| formula | symmetry | theory | volume [Å³ per atom] | lab value |
|---|---|---|---|---|
| Cd<sub>2</sub>KF<sub>5</sub> | Immm | HSE | 15.0 | - |
| Cu3AgCd2Ge2Se4Te4 | P1 | PET-MAD-S 1.6+D3(BJ) (machine-learned potential) | 26.1 | - |
| B-Ta<sub>2</sub>O<sub>5</sub> | - | SevenNet-l3i5+D3(BJ) (machine-learned potential) | 12.1 | Ta2O5 (Pmmm): volume = 12.73 Å³/atom (diffraction) |
| SnAg<sub>2</sub>Se<sub>3</sub> | Cmc2<sub>1</sub> | PET-OMat-S (machine-learned potential) | 28.7 | - |
| In<sub>8</sub>Au<sub>3</sub>Cu | P422 | HSE | 21.7 | - |
| Fe<sub>3</sub>V | Fmmm | MACE-MPA-0 (machine-learned potential) | 11.6 | - |
| In<sub>3</sub>Ag<sub>3</sub>Mg | R-3 | r²SCAN | 22.2 | - |
| Pd6In3Sn5 | Cm | r²SCAN | 21.1 | - |
| BaSr3Au4Sn2 | C2 | GGA-PBEsol | 27.4 | - |
| Sn<sub>2</sub>GeSe<sub>3</sub> | P3m1 | r²SCAN | 26.5 | - |
| BiGaO<sub>4</sub> | Cmmm | HSE | 11.7 | - |
| Nb<sub>2</sub>Ta<sub>2</sub>Ti | C2/m | PET-OMat-S (machine-learned potential) | 18.1 | - |